| formula | symmetry | case | experimental value | method | remark | magnetic moment [μ_B/atom] |
|---|---|---|---|---|---|---|
| vanadium telluride (VTe₂) | - | atomically thin sheet | - | PW91 | - | 0.3 |
| epsilon-Co₃N | - | - | - | GGA-PBEsol | - | 0.6 |
| Fe2Co4MnNi | P4/mmm | 1 + 1 superlattice | - | GGA-PBEsol | doubtful | 0.9 |
| SrCaScReO6 | F-43m | 1 + 1 superlattice | - | WC | doubtful | 0.1 |
| Y2MnNiO6 | P-6m2 | 1 + 1 superlattice | Y2MnNiO6 (P21/c): saturation moment per atom = 0.497 μB (polycrystal, 5 K, magnetization up to 5 T) | r²SCAN | - | 0.4 |
| MnCrNi2As2 | Pmm2 | 1 + 1 superlattice | - | MS2 | - | 0.8 |
| CeCuSn | P63/mmc | - | saturation moment per atom = 0.3333 μB (in a saturating field, 5 K, VSM magnetisation at 80 kOe) | GGA-PBE | - | 0.3 |
| CoBr2 | - | sheet, two layers, parallel, Br over a deeper Br | - | rev-vdW-DF2 | - | 1.0 |
| Co4NiCu3 | P2 | - | - | r²SCAN | - | 1.0 |
| bismuth iron ruthenium oxide (Bi₂FeRuO₆) | R3 | (1+1) SL | - | r²SCAN | - | 0.5 |
| intermetallic Fe₂Co₂NiPd | P3m1 | (1+1) SL | - | GGA-PBEsol | - | 1.6 |
| VMoS₂Se₂ | P3m1 | - | - | DFT-LDA | - | 0.1 |